Calculated properties

compound  symmetry  system  method  result  experimental value
C₂₆H₈Br₂F₁₄N₂O₄  P1̄  at 0.5 gigapascals  HSE06+D3  calculated minimum direct energy gap 2.538 eV  -
GePBr  P6₃mc  at 2 gigapascals  r²SCAN+D3(BJ)  calculated minimum direct energy gap 1.027 eV  -
TlNa₂PO₄  I4̄2m  -  BLYP  calculated minimum direct energy gap 3.568 eV  -
lead metaantimonate (PbSb₂O₆)  P3̄1m  -  GGA-PBEsol  calculated minimum direct energy gap 2.315 eV  -
SiBi₄Te₇  P3̄m1  biaxially strained by +1.5% in the (0001) plane, cell otherwise fixed  HSE  calculated minimum direct energy gap 0.930 eV  -
chloranil (C₆Cl₄O₂)  -  biaxially strained by +4.5% in the (001) plane, cell otherwise fixed  SCAN0  calculated minimum direct energy gap 3.589 eV  -
AlSeCl  Pmmn  at 1.5 GPa  HSE06+D3  calculated minimum direct energy gap 2.257 eV  -
C9H8BrNO2  P-1  at 4 GPa  PBEsol+D3(BJ)  calculated minimum direct energy gap 1.570 eV  -
Zn₃Mg₂SSe₄  R3m  (101̄0) in-plane biaxial strain of -3%  GGA-PBEsol  calculated minimum direct energy gap 1.488 eV  -
cubic perovskite potassium metaniobate  -  -  vdW-DF3-opt2  calculated minimum direct energy gap 2.196 eV  -
Si₄H₈N₂S₂  C2/c  (100) in-plane biaxial strain of -3%  r²SCAN+rVV10  calculated minimum direct energy gap 3.915 eV  -
stibnite diantimony trisulfide  Pnma  (100) in-plane biaxial strain of +1.5%  PBEsol+D3(BJ)  calculated minimum direct energy gap 1.260 eV  unstrained Sb2S3 (Pnma): smallest direct gap = 1.72 eV (single crystal, optical absorption)
Cd₆S₂SeTe₃  Cm  (001) in-plane biaxial strain of -1%  MS2  calculated minimum direct energy gap 0.688 eV  -
W₃S₂Se₄  P3m1  -  TASK  calculated minimum direct energy gap 0.767 eV  -
Al₃In₂NP₄  R3m  keeping the Ga₂Al₃NP₄ lattice  GW (G0W0@HSE06)  calculated minimum direct energy gap 0.871 eV  -
zinc telluride (ZnTe)  P6₄22  (112̄0) in-plane biaxial strain of -3.6%  M05  calculated minimum direct energy gap 1.852 eV  unstrained ZnTe (F-43m): band gap = 2.26 eV
C₁₀H₁₈  P2₁/c  at 1.5 gigapascals  HSE06+D3  calculated minimum direct energy gap 7.789 eV  -
Ti3PtS8  R-3m  -  HSE06+D3(BJ)  calculated minimum direct energy gap 0.779 eV  -
CdIn2O4  R3m  -  HSE  calculated minimum direct energy gap 1.916 eV; VRH shear modulus G 50.49 GPa; E_Hill 136.0 GPa; stiffness matrix element C11 228.9 GPa; stiffness matrix element C12 114.1 GPa; stiffness matrix element C13 103.8 GPa  -
ZnUBa₂O₆  Fm3̄m  (001) in-plane biaxial strain of +4.5%  HISS  calculated minimum direct energy gap 4.446 eV  -
Lu₂Sr₂O₅  P4/mmm  -  HISS  calculated minimum direct energy gap 4.630 eV  -
C₁₄H₁₄N₄O₄  P1̄  -  DD-PBE0  calculated minimum direct energy gap 4.884 eV  -
C₅H₁₃N₃O₃  P1̄  (001) in-plane biaxial strain of +2%  r²SCAN+D3(BJ)  calculated minimum direct energy gap 4.196 eV  -
germanium(IV) selenide (GeSe₂)  Fdd2  under +5.4% shear between [100] and [010]  HSE  calculated minimum direct energy gap 2.503 eV  unstrained GeSe2 (P21/c): band gap = 2.5 eV (crystalline)
C₁₈H₁₆N₂O₄  P1̄  at 1.5 gigapascals  EV93  calculated minimum direct energy gap 2.620 eV  -
CeNF  R3̄m  -  HSE  calculated minimum direct energy gap 2.260 eV; hole conductivity effective mass (directional harmonic mean) 1.207 m0  -
NaTlAu2I4  I222  -  TPSS  calculated minimum direct energy gap 2.693 eV  -
magnesium ditantalate (MgTa₂O₆)  P4₂/mnm  +3% strain along [110], no Poisson relaxation  r²SCAN  calculated minimum direct energy gap 3.314 eV  MgTa2O6 (P42/mnm): optical gap = 4.28 eV (at an unstated temperature, from the absorption edge in transmission, on a single crystal)
C₆H₁₆Cu₂N₂O₁₂  P1̄  at 0.5 gigapascals  EV93  calculated minimum direct energy gap 0.484 eV  -
BiAuTe  C2/c  -  HSE  calculated minimum direct energy gap 0.901 eV  -
Sc₂ZnGeN₄  I4̄2m  -  M11  calculated minimum direct energy gap 9.318 eV  -
ordered Mg₀.₄Zn₀.₆S  Imm2  -1% axial strain in the [010] direction  HSE  calculated minimum direct energy gap 3.701 eV; E(ε) − E(0) 0.543 meV atom⁻¹; uniaxial stress (+ tensile, − compressive) -0.768 GPa  -